Simulation summary

## La2Au3CuAl4 (space group P-4m2)
HSE06 results
computed energy band gap: 0.0 eV

## PdCrO4 (space group I4_1md), (110) facet, film thickness 8.9 Å
optB88-vdW results
remark: doubtful: it includes the strain energy of another functional's geometry
surface energy σ: 0.6 J/m²

## Fe3Al2Si3 (space group P-1)
AM05 results
computed largest spacing between adjacent energy levels near the Fermi level: 0.221 eV
computed occupied-unoccupied gap: 0.221 eV
measured: band gap 0.18 eV (polycrystal, Arrhenius plot of resistivity)

## Au3GaSn (space group P2_1/m), (010) facet, film thickness 4.2 Å
HSE06 results
work function: 4.4 eV

## RbKAgP (space group P2_1/m), neutral missing silver atom (V(Ag)), supercell size: 32 atoms, reference: pure elements
PBEsol results
formation energy E_f: 1.5 eV

## Si4SOSe6 (space group Cm)
HSE06+D3 results
volume per atom: 28 Å^3/atom

## ordered Zr0.5Ti0.5Sb (space group P2_1), neutral native titanium interstitial (Ti(i)), supercell size: 32 atoms, reference: pure elements
PBEsol results
formation energy E_f: 2.9 eV

## CoPt6Sn (space group P4/mmm), neutral missing platinum atom (V(Pt)) (next to 2 Co, 8 Pt and 2 Sn), supercell size: 32 atoms, reference: pure elements
PBEsol results
formation energy E_f: 1.1 eV

## Fr3KBr2Cl2 (space group Cmmm)
PBEsol results
polycrystalline shear modulus in the Voigt-Reuss-Hill approximation: 6.19 GPa
aggregate Young's modulus Y (VRH): 16.13 GPa
frequency of the highest optical mode at Γ in the computed cell: 130.5 cm⁻¹
formation energy referenced to the Cmmm phases of Fr3KBr4 and Fr3KCl4: 1.673 meV atom⁻¹
Hill-averaged Poisson ratio: 0.304
polycrystalline longitudinal elastic wave velocity v_l: 2.202 km/s

## Ba4IrCuZn2 (space group P-6m2), neutral missing copper atom (V(Cu)), supercell size: 32 atoms, reference: pure elements
PBEsol results
formation energy E_f: 0.6 eV

## Ti3Pt2PdZn2Al (space group Amm2)
r2SCAN results
remark: doubtful: the cells may be in different spin or electronic states, so their differences needn't come from the stated change
DOS within ~0.4 eV of E_F: 0.612 states/eV per atom

## CuNiO2 (space group C2/m)
LDA results
net magnetic moment μ: 0.2 Bohr magnetons per atom

## RuAsSe (space group P2_1/c), (100) facet, film thickness 11.2 Å
r2SCAN results
ionization potential (IP): 5.2 eV

## La2ZnN2 (space group I4/mmm)
HSE12 results
DOS within ~0.4 eV of E_F: 0.241 states/eV per atom

## Al2PSb (space group R3m), (11-20) surface, 8.2 Å film
HSEsol results
ionization potential (IP): 5.5 eV

## AuCu6Sn5 (space group Pm), Ge substituting for Sn (site 4 of 5), 1 in 10
PET-MAD-S 1.6 (machine-learned potential) results
substitutional energy: 0.2 eV

## LaRh2Zn5 (space group Immm), silver substitutional on zinc (Ag(Zn)) (9-fold site), on 1 of 20 sublattice sites
r2SCAN+SOC results
DOS within ~0.4 eV of E_F: 0.439 states/eV per atom

## beta-MoGe2, sodium substitutional on germanium (Na(Ge)), on 1 of 18 sublattice sites
HSE06 results
substitutional energy: 2.7 eV

## Sc2Pt9Ni (space group P4/mmm), titanium substitutional on scandium (Ti(Sc)), on 1 of 4 sublattice sites
PBEsol results
substitutional energy: 0.4 eV

## W2SSeTe2 (space group P3m1)
HSE06+D3(BJ) results
computed largest spacing between adjacent energy levels near the Fermi level: 0.728 eV
computed occupied-unoccupied gap: 0.728 eV

## CuRhF6 (space group R-3), neutral antisite rhodium on the copper sublattice (Rh(Cu)), supercell size: 32 atoms, reference: pure elements
PBEsol results
formation energy E_f: 0.0 eV

## Y2IrSi2 (space group P4/mbm)
PBEsol results
remark: without LO-TO splitting
ω_max(Γ): 407 cm⁻¹

## AsSb2P3 (space group Cm)
HSE06+D3(BJ) results
remark: doubtful: it includes the strain energy of another functional's geometry
formation energy per atom: 0.1 eV per atom

## Lu2Ga2B4O11N (space group P1)
PBEsol results
highest spin magnetic moment among all atomic sites: 0.459 Bohr magnetons

## FeCo3Ni2 (space group C2/m)
r2SCAN results
remark: doubtful: it includes the strain energy of another functional's geometry
formation energy per atom: 0.0 eV per atom

## BaLaBi (space group I4/mmm), (100) surface, 4.9 Å film
r2SCAN results
surface energy σ: 0.6 J/m²

## NaCuC2 (space group P4/mmm), (110) surface, 15.8 Å film
HSE06 results
computed minimum direct band gap: 2.421 eV

## Zr3Nb2Sn3 (space group P6_3/mcm), indium substitutional on tin (In(Sn)), on 1 of 12 sublattice sites
r2SCAN results
DOS within ~0.4 eV of E_F: 0.627 states/eV per atom

## Ti3Pt2NiGe3 (space group P3m1)
r2SCAN+rVV10 results
formation energy per atom: -0.9 eV per atom

## LuAgSn (space group P31m), Sb substituting for Sn (next to 3 Ag and 6 Lu), 1 in 9
HSE06 results
substitutional energy: -0.2 eV

## LaAg2Si2 (space group I4/mmm)
PBEsol results
DOS within ~0.4 eV of E_F: 0.269 states/eV per atom

## InGaAl3Sb5 (space group Cm)
r2SCAN results
volume per atom: 30 Å^3/atom